{"formula": "PbGe3SeSTe2", "sg": "Pm, #6", "xc": "PET-OMat-S (machine-learned potential)", "bulk modulus B [GPa]": 31}
{"formula": "K2SeBr6", "sg": "Fm-3m, #225", "case": "(001)-plane biaxial strain: +1.5%", "experiment": "unstrained K2SeBr6 (Fm-3m): volume = 30.91 Å³/atom (diffraction)", "xc": "SevenNet-l3i5 (machine-learned potential)", "volume per atom [A^3/atom]": 34.3}
{"formula": "LuHf2Zr", "sg": "Pmm2, #25", "xc": "PET-OMat-S (machine-learned potential)", "bulk modulus B [GPa]": 83}
{"formula": "HfZrSn2Se8", "case": "2D form", "xc": "LDA", "theoretical minimum direct band gap [eV]": 0.945}